Calculations on LiLuPdGe (space group #216) with LDA (VWN) yield a hole mass (harmonic mean over directions) of 0.216 m_e.
With HSE06, we obtain for Ru3Co2Ni (space group P3m1) (remark: doubtful: it includes the strain energy of another functional's geometry) a formation energy of 0.04 eV/atom.
Calculations on BaIrS2 (space group #63) with r²SCAN yield a formation energy of -1.30 eV/atom.
With r²SCAN, we obtain for VCr2 (space group #227) a density of 7.000 g/cm³, a mean distance to the nearest neighbour of 2.486 Å, a lattice constant a of 6.649 Å and a mean distance from V to its 16 nearest neighbours of 2.787 Å.
Calculations on CeSeBr (space group #129) with SevenNet-l3i5 (machine-learned potential) yield an elastic constant C44 of 24.17 GPa, a highest zone-centre vibration of the computed cell of 181.6 cm⁻¹, a Poisson's ratio (Hill average) of 0.303, a longitudinal speed of sound in a polycrystal of 3.753 km/s, a transverse speed of sound in a polycrystal of 1.995 km/s and an elastic Debye temperature of 221.7 K.
Calculations on a sheet of SnGeTe2 (two layers, parallel, Sn over Te) with PBEsol yield a theoretical band gap of 0.00 eV.
With r²SCAN, we obtain for CaCe3Se4 (space group #65) (remark: doubtful: it includes the strain energy of another functional's geometry) a formation energy of -2.05 eV/atom.
Calculations on HfZrCu2SnSiP2 (space group #25) ((1,1) superlattice) with PET-MAD-S 1.6 (machine-learned potential) yield a formation energy of -0.62 eV/atom.
With LDA, we obtain for Rb2Al2AsP (space group #13) ((2,2) superlattice) (remark: doubtful: it includes the strain energy of another functional's geometry) a formation energy of -0.49 eV/atom.
Calculations on W3Pb (space group #223) with SCAN yield a density of states within about 0.4 eV of the Fermi level of 0.536 states/eV per atom.
With PET-OMat-S (machine-learned potential), we obtain for PtAuAl (space group Cmmm) (1 + 1 superlattice) a shear modulus (Hill average) of 28.85 GPa, a Young's modulus (Hill average) of 81.14 GPa, a Poisson's ratio (Hill average) of 0.406, a longitudinal speed of sound in a polycrystal of 3.539 km/s, a transverse speed of sound in a polycrystal of 1.406 km/s and an elastic Debye temperature of 188.6 K.
With rSCAN, we obtain for Sc4InGaS2 (space group #164) ((2,2) superlattice) a density of states within about 0.4 eV of the Fermi level of 0.516 states/eV per atom.
With MACE-MPA-0 (machine-learned potential), we obtain for CoInSn (space group #125) ((2,2) superlattice) a bulk modulus of 86 GPa.
Calculations on Zr3Ta3AlIr (space group R3) (1 + 1 superlattice) with MACE-MPA-0 (machine-learned potential) yield an elastic Debye temperature of 266.8 K.
Calculations on TiCoRhSi (space group Cmme) (1 + 1 superlattice) with LDA yield a density of states within about 0.4 eV of the Fermi level of 0.639 states/eV per atom and a largest spin moment on one atom of 0.001 μB.
With r²SCAN, we obtain for WCr2 (space group #227) a density of states within about 0.4 eV of the Fermi level of 1.210 states/eV per atom.
Calculations on MnRuAs4 (space group P2/m) with MS-PBEl yield a magnetic moment of 0.35 μB/atom.
With mBEEF, we obtain for TaMoRu2Si2 (space group Pmm2) (2 + 2 superlattice) a volume of 14.0 Å³/atom.
With HSE06, we obtain for Sr2Li2BiSbTe6 (space group #6) ((1,1) superlattice) a density of 5.491 g/cm³, a mean distance to the nearest neighbour of 2.954 Å, a lattice constant a of 9.246 Å, a lattice constant b of 4.453 Å, a lattice constant c of 9.719 Å and a β of the conventional cell of 103.7 °.
With r²SCAN, we obtain for TaAu4Ag (space group P4/mmm) a density of 17.07 g/cm³, a mean distance to the nearest neighbour of 2.875 Å, a lattice constant a of 2.938 Å, a lattice constant c of 12.14 Å and a mean distance from Ta to its 12 nearest neighbours of 2.883 Å.
Calculations on BaSrAu3Al4As (space group Pmm2) (1 + 1 superlattice) with PBEsol yield a formation energy of -0.63 eV/atom.
With PET-OMAD-S (machine-learned potential), we obtain for MgCdTeSe (space group #123) ((1,1) superlattice) a bulk modulus of 60 GPa.
With PBEsol+DMFT, we obtain for RuGe (space group #221) a largest lasting moment of a d shell in the paramagnet of 0.000 μB, a largest instantaneous moment of a d shell of 1.444 μB and a mass enhancement of the quasiparticles of 1.089.
Calculations on Nb6AlSb (space group #200) ((1,1) superlattice) with SevenNet-0 (machine-learned potential) yield a formation energy of -0.23 eV/atom.
Calculations on HfLi2Au2Hg (space group #8) with r²SCAN yield a mean distance from Au to its 12 nearest neighbours of 2.964 Å.
Calculations on InAlSe3 (space group #160) with r2SCAN+D3(BJ) yield a volume of 25.3 Å³/atom.
Calculations on TaMoC2 (space group P-6m2) (3 + 3 superlattice) with r²SCAN yield a formation energy of -0.24 eV/atom.
Calculations on HfZrNi2Si2Ge2 (space group #25) ((1,1) superlattice) with HSE06 yield a theoretical band gap of 0.00 eV.
Calculations on Hg2Cd2S2TeSe (space group R3m) (1 + 1 superlattice) with MACE-MPA-0 (machine-learned potential) yield a volume of 30.2 Å³/atom.
With MACE-MPA-0 (machine-learned potential), we obtain for Hf2Ru2SiGe (space group #187) ((2,2) superlattice) a volume of 16.4 Å³/atom.
With PBEsol, we obtain for C15 LaOs2 a volume of 18.7 Å³/atom. When LaOs2 (Fd-3m) is measured, the volume is 19.29 Å³/atom (diffraction).
With PBEsol, we obtain for CoAgCu4 (space group #38) ((1,1) superlattice) a volume of 12.1 Å³/atom.